Computed values

Al2InP2N (#156) | PET-MAD-S 1.6 (machine-learned potential) (remark: doubtful: the cell is unstable against strain in DFT) | stiffness matrix element C44 40.06 GPa | Poisson's ratio from the Hill-averaged bulk and shear moduli 0.326 | Vickers hardness HV from an empirical formula 5.481 GPa | speed of sound (longitudinal, polycrystalline) 6.218 km s⁻¹ | S-wave velocity of the polycrystalline material 3.158 km s⁻¹ | Debye temperature (elastic) 397.6 K
NaAsF4 (#166) | DFT-LDA | V/N 11.9 A^3/atom
monoclinic ZrO2 (P21/c) | DFT-LDA | V/N 11.4 A^3/atom; vs lab value: volume 11.73 Å³/atom (298 K, diffraction)
WHfO4 (#123), +1% biaxial strain in the (110) plane | GGA-PBEsol | (110) out-of-plane strain -0.673 %
rhodochrosite (MnCO3), +3% shear strain between [0001] and [11-20] | DFT-LDA (remark: not the ground state) | maximum atom-resolved spin moment 4.821 μ_B; vs lab value: unstrained MnCO3 (calcite, R-3c): ordered moment 5 μB (for Mn)
VMoCo2Si2 (Pmn21) | GGA-PBEsol | near-Fermi-level density of states (DOS, window half-width ≈ 0.4 eV) 0.737 states/eV per atom
NbTaLi2O6 (#5), +2% biaxial strain in the (100) plane | SevenNet-0 (machine-learned potential) | V/N 12.9 A^3/atom
L12 Pd3Fe (Pm-3m) | PW91 | near-Fermi-level density of states (DOS, window half-width ≈ 0.2 eV) 0.868 states/eV per atom | average electron speed at the Fermi level 3.053 10⁵ m/s | spin polarisation in the vicinity of the Fermi level -46.92 % | maximum atom-resolved spin moment 3.184 μ_B; vs lab value: ordered moment 2.86 μB (for Fe, ordered alloy, neutron diffraction)
AlCl3 (#148), on the lattice of FeCl3 | DFT-LDA | electron effective mass 0.47 m₀
MoWS4, 2D sheet, +4% biaxial strain in its plane | r²SCAN | conduction band minimum below the vacuum level 4.89 eV
Nb2CN (#166), -0.75% biaxial strain in the (0001) plane | SevenNet-l3i5 (machine-learned potential) | V/N 11.2 A^3/atom
K2Pb2PSb (P3m1) | GGA-PBE | Debye temperature (elastic) 148.7 K
MgZnSeTe (#156) | PET-MAD-S 1.6 (machine-learned potential) | V/N 27.8 A^3/atom
Sn2RbP3O12 (#148), -0.8% uniaxial strain along [0001] | r²SCAN | V/N 13.4 A^3/atom; vs lab value: unstrained Sn2RbP3O12 (R-3): volume 13.39 Å³/atom (293 K, diffraction)
MnBa2O3 (#15) | PBE+U | lattice parameter along the a axis 5.992 angstrom | unit-cell edge length b 11.64 angstrom | c-axis lattice parameter 12.73 angstrom | β (conventional cell) 93.60 deg
AuNiSn2 (P-31m) | LAK (remark: doubtful) | near-Fermi-level density of states (DOS, window half-width ≈ 0.4 eV) 0.400 states/eV per atom
Cu2O (#224) | GW (G₀W₀@PBE) | computed min. direct gap 0.788 eV; vs lab value: band gap 2.06 eV (cuprite)
GeSi3 (Cm), +1.5% uniaxial strain along [100], other dimensions held | GFN1-xTB (tight binding) | direction-averaged hole mass mh (harmonic mean) 0.256 m₀ | strain energy Es 2.261 meV per atom | σ_uniaxial (tensile > 0) 2.097 GPa
NbLiO3 (#38) | GW (G₀W₀@PBEsol) | computed bandgap 4.26 eV; vs lab value: NbLiO3 (trigonal, R3c): band gap 4.0 eV
NbTiZr2C2Si2 (#25) | r²SCAN | d_max from C to its first coordination shell 2.410 angstrom
SnGeSi2O8 (#5), +2% uniaxial strain along [100] | GGA-PBE | electron effective mass 0.61 m₀
Sn4S2SeTe (#6), -1% biaxial strain in the (100) plane | GLLB-SC | electron effective mass 0.26 m₀
MnW (#65) | GGA-PBEsol | V/N 13.4 A^3/atom
PbAl2SnO6 (P-3m1) | LAK | near-Fermi-level density of states (DOS, window half-width ≈ 0.2 eV) 0.070 states/eV per atom